DFT results

We ran LDA on C_Si× (site 3 of 3) in V₂Si₃C₅ (space group No. 156) (pure-element reservoirs, 40-atom supercell) (remark: doubtful: it includes the strain energy of another functional's geometry) and found that its ΔEf is 4.4 eV.
When MgCd3Zn4Se8 (space group P3m1) is calculated with PBE, the D_calc is 4.955 g cm⁻³, the average nearest-neighbour interatomic distance is 2.530 Å, the length of lattice vector a is 8.378 Å, the c is 6.918 Å, the mean bond length at the Cd site for 4-fold coordination is 2.650 Å and the mean bond length at the Mg site for 4-fold coordination is 2.570 Å.
We ran PBEsol+D3 on a sheet of hexagonal GaTe (space group P63/mmc) (3 layers) and found that its IP is 4.7 eV. Measurements on GaTe (C2/m) find an ionisation energy of 4.95 eV.
We ran PW91 on TaWN₂ (space group No. 25) and found that its DOS within ~0.4 eV of EF is 0.382 states/eV per atom.
We ran WC on a (110) film of Cs2PtBr6 (about 8 Å thick) and found that its conduction band minimum below the vacuum level is 4.7 eV.
We ran PBE on a sheet of CdTiBrCl5 and found that its IP is 7.6 eV.
When WIr₃O₈ (space group No. 10) is calculated with PBE, the cell volume per atom is 11 A^3/atom.
We ran SevenNet-0 (machine-learned potential) on ZrO₂ (space group No. 62) and found that its cell volume per atom is 12 A^3/atom. Measurements on ZrO2 (P21/c) find a volume of 11.74 Å³/atom (diffraction).
When PtS (space group No. 131) is calculated with PET-OMat-S (machine-learned potential), the K0 is 113 GPa.
When LiOsO₃ (space group No. 167) is calculated with r2SCAN, the DOS within ~0.2 eV of EF is 0.530 states/eV per atom.
When rucklidgeite (PbBi₂Te₄) is calculated with HSE06, the calculated smallest valence-to-conduction band gap at the same k-point is 0.812 eV.
We ran LDA on B19 Mg₀.₅Cd₀.₅(110) (film thickness 4.1 Å) and found that its DOS within ~0.2 eV of EF is 0.474 states/eV per atom.
We ran PBE on LiBiI₄(110) (space group No. 74) (film thickness 12.5 Å) and found that its IP is 6.2 eV.
When TiSnO₄(010) (space group No. 65) (film thickness 13.3 Å) is calculated with MACE-MPA-0 (machine-learned potential), the surface energy γ is 0.7 J/m2.
When MgCdZn₄O₆ (space group No. 25) is calculated with PBEsol, the length of lattice vector a is 3.274 Å, the lattice parameter b is 9.910 Å and the c is 4.616 Å.
We ran PBE+D3(BJ) on Cl_Se (next to 3 Mo) in TaMoS₂Se₂ (space group No. 156) (substituted fraction x = 1/8) and found that its length of lattice vector a is 3.285 Å, its c is 12.19 Å, its average distance from the impurity site to the 3 nearest atoms is 2.482 Å and its change in average atomic volume is -1.619 %.
When thortveitite-type Cu₂P₂O₇ is calculated with PBE, the length of lattice vector a is 7.205 Å, the lattice parameter b is 8.228 Å, the c is 4.697 Å, the D_calc is 3.865 g cm⁻³, the average nearest-neighbour interatomic distance is 1.612 Å and the cell angle beta (conventional cell) is 111.7 degrees. Experimentally, Cu2P2O7 (C2/c) has a density of 4.15 g/cm³.
When the (001) surface of Ni (space group Fm-3m) (5.3 Å film) is calculated with PBEsol (remark: doubtful: it includes the strain energy of another functional's geometry), the surface energy γ is 2.6 J/m2. Experiment gives Ni (Fm-3m) a mean surface energy of 1.86 J/m² (in ultra high vacuum or helium).
We ran optB88-vdW on Cd₄ZnS₂Se₃(100) (space group No. 44) (film thickness 6.2 Å) (remark: doubtful: it includes the strain energy of another functional's geometry) and found that its surface energy γ is 0.5 J/m2.
When Ag₃Cu₃Sn₂ (space group No. 6) is calculated with PBE, the DOS within ~0.4 eV of EF is 0.260 states/eV per atom.
When orthorhombic ZnGeN₂(100) (film thickness 10.9 Å) is calculated with PBEsol, the IP is 5.6 eV.
When AlInSc₂O₆ (space group No. 146) is calculated with SevenNet-l3i5 (machine-learned potential), the cell volume per atom is 11 A^3/atom.
We ran PBE on the (010) surface of Ba2Si3Ge (space group Imm2) (4.7 Å film) and found that its DOS within ~0.2 eV of EF is 0.558 states/eV per atom.
When a 2D form of SnGeS₂Se₂ (space group No. 6) (1 monolayer) is calculated with PBE+D3(BJ), the average nearest-neighbour interatomic distance is 2.522 Å, the thickness between the outermost atoms is 3.034 Å, the length of lattice vector a is 3.629 Å and the lattice parameter b is 6.291 Å.